Simulation summary

PET-OMat-S+D3(BJ) (machine-learned potential) gives ScCuTe2 in P3m1 (-2% uniaxial strain along [11-20]) an E(ε) − E(0) of 1.958 meV/atom and a uniaxial normal stress (compression negative) of -1.244 GPa.

PBE predicts that NaK5Se3 in P-62m, No. 189 has a volume per atom of 37.7 Å^3/atom.

PBE predicts that monoclinic In2Ge2O7 (at 10 GPa) has a longest center-to-vertex distance in the In coordination polyhedron of 2.199 Å and a relative change in volume ΔV/V0 of -6.914 %.

r2SCAN predicts that Lu2Si2O7 in C2/m has a theoretical lowest direct band-gap energy E_dir of 5.311 eV. Experimentally, it has an optical gap of 7.15 eV (10 K, exciton peak in synchrotron VUV luminescence excitation).